In8Cu7GeTe16 (I-4), ISPIN = 1 by HSEsol → volume 30.4 Å³ per atom
In8Ag8AsTe15 (C2) by HSEsol → volume 32.3 Å³ per atom
MoCa2O4 (Pbca) by DFT-HSE06 → volume 13.1 Å³ per atom
CaPb3Te4 (Cmmm) by DFT-r2SCAN → volume 34.5 Å³ per atom
Ag5PtCa6 (Cmmm) by DFT-r2SCAN → volume 24.2 Å³ per atom
Ga2Co3Ta (P-3m1) by DFT-PBEsol → volume 12.3 Å³ per atom
RhLaGe (Pnma) by DFT-PBEsol → volume 19.7 Å³ per atom
face-centered cubic Hf, ISPIN = 1 by DFT-r2SCAN → volume 22.3 Å³ per atom [experiment: Hf (P63/mmc): volume = 22.38 Å³/atom (diffraction)]
ThGeSe (I4/mmm) by DFT-r2SCAN → volume 24.2 Å³ per atom
Cs2Ag12Te7 (P-3) by r2SCAN+rVV10 → volume 26.1 Å³ per atom
Sc5SbTe5 (C2/m) by DFT-r2SCAN → volume 27.4 Å³ per atom
Bi32PbCa15O64 (C2/m) by r2SCAN+rVV10 → volume 17.0 Å³ per atom
Tb2PbTe4 (P2/m) by r2SCAN+rVV10 → volume 35.4 Å³ per atom
Sc9Mg3O2 (P-3m1) by DFT-r2SCAN → volume 19.9 Å³ per atom
SrH2O (P2_1/m) by DFT-HSE06 → volume 14.3 Å³ per atom
MoTi3B4 (Pm) by DFT-r2SCAN → volume 10.4 Å³ per atom
Ag2C6H3O4SBr·H2O (P2_1/c) by r2SCAN+rVV10 → volume 11.8 Å³ per atom [experiment: volume = 12.79 Å³/atom (295 K, diffraction)]
pyrochlore Hf2Lu2O7 by r2SCAN+rVV10 → volume 12.5 Å³ per atom
ordered In0.25Ga0.75Se (Pm) by DFT-r2SCAN → volume 26.9 Å³ per atom
Nb2Ba4O9 (P6_3/m) by DFT-r2SCAN → volume 17.7 Å³ per atom
V2SiO4 (Fd-3m) by r2SCAN+U → volume 10.0 Å³ per atom
CuHf2S4 (Fd-3m) by r2SCAN+rVV10 → volume 19.4 Å³ per atom
V2ScK3O8 (P-3m1) by r2SCAN+rVV10 → volume 14.9 Å³ per atom [experiment: volume = 15.36 Å³/atom (293 K, diffraction)]
Ti4Ca3BaO12 (P4/mmm) by r2SCAN+U → volume 11.8 Å³ per atom